{"formula": "lanthanum ruthenium aluminum boride (LaRu₂Al₂B)", "sg": "P4/mmm", "xc": "r2SCAN", "average volume per atom [Å3/atom]": 17, "measured": "volume = 16.73 Å³/atom (295 K, diffraction)"}
{"formula": "CaY2O2", "sg": "I4/mmm", "xc": "SevenNet-0 (machine-learned potential)", "remark": "doubtful: it relaxed to a cell whose proportions differ from the given one's by over 8%", "average volume per atom [Å3/atom]": 25}
{"formula": "TaGaOBr₃Cl", "sg": "P1", "xc": "rev-vdW-DF2", "average volume per atom [Å3/atom]": 25}
{"formula": "palladium indium fluoride (PdInF₆)", "sg": "C2/m", "xc": "rev-vdW-DF2", "average volume per atom [Å3/atom]": 14}
{"formula": "Cd₄MgHgZn₂Te₈", "sg": "Imm2", "xc": "r2SCAN", "average volume per atom [Å3/atom]": 33}
{"formula": "ScZr₄Ru₅ intermetallic", "sg": "P4/mmm", "xc": "r2SCAN", "average volume per atom [Å3/atom]": 17}
{"formula": "gallium sulfide (GaS₂)", "sg": "P1̄", "xc": "r2SCAN+D3(BJ)", "average volume per atom [Å3/atom]": 22}
{"formula": "scandium platinum selenide (Sc₆PtSe₅)", "sg": "C2/m", "xc": "r2SCAN", "average volume per atom [Å3/atom]": 21}